Compound, Space group, Functional, Result, experiment
Rh3Sc, "Pm-3m, No. 221", revTPSS, a-axis length 3.878 Å, a = 3.898 Å (ordered Cu3Au type)
Magnéli phase O9V5, "P-1, No. 2", GGA-PBE, V/N 10 Å³/atom, volume = 10.09 Å³/atom (diffraction)